First-principles data

## PbSn4Te5 (lead tin telluride) (I4/mmm, tetragonal), (110)-oriented surface, 12.9 Å thin film
RPBE results
calculated electronic band gap: 0.76 eV

## TaNO (C2/m), (001) surface, 12.8 Å film
DFT (r2SCAN) results
calculated electronic band gap: 1.97 eV
lab value: bulk TaNO (C2/m): band gap 2.03 eV (powder, optical)

## CdZnSe2 (R3m), (11-20) surface, 10.3 Å film
HSE06@PBE results
calculated electronic band gap: 2.34 eV
lab value: bulk CdZnSe2 (alloy, F-43m): band gap 2.1 eV (experimental value quoted from Adachi's 2009 compilation)

## cobalt (Co), (0001) film, about 8 Å thick, with copper in place of the outermost cobalt
RPBE results
calculated electronic band gap: 0.00 eV

## Zn2STe (P3m1, trigonal), (11-20)-oriented surface, 6.1 Å thin film
HSE03 results
calculated electronic band gap: 2.82 eV
lab value: bulk ZnS0.5Te0.5 (alloy): band gap 2.36 eV

## KNaAu2S2 (potassium sodium gold sulfide) (Amm2, orthorhombic)
DFT (PBE) results
calculated electronic band gap: 1.94 eV

## MoPO5 (P4/n, tetragonal)
DFT (PBE) results
calculated electronic band gap: 0.75 eV

## GaAlNP (P3m1, trigonal)
hybrid DFT (HSE06) results
calculated electronic band gap: 0.27 eV